Formula	Space group	Theory	Result	experiment
AgTiO3	Im-3	r2SCAN	highest magnetic moment on any atom 0.24 μB; Js 0.00 T; absolute spin polarisation at the Fermi level 0.0 %; ferromagnetic stabilization energy relative to the lowest competing magnetic order -3 meV per magnetic atom	-
BaPbCu2F8	I422	r2SCAN	highest magnetic moment on any atom 0.75 μB; Js 0.00 T; ferromagnetic stabilization energy relative to the lowest competing magnetic order -1 meV per magnetic atom	-
NiGaF6	P312	r2SCAN+U	highest magnetic moment on any atom 2.25 μB; Js 0.00 T; ferromagnetic stabilization energy relative to the lowest competing magnetic order -7 meV per magnetic atom	-
brownmillerite Sr2Mn2O5	Ima2	r2SCAN+U	highest magnetic moment on any atom 3.19 μB; Js 0.00 T; ferromagnetic stabilization energy relative to the lowest competing magnetic order -6 meV per magnetic atom	Sr2Mn2O5 (Pbam): ordered moment 3.44 μB (for Mn, at 20 K, by neutron diffraction, on a powder)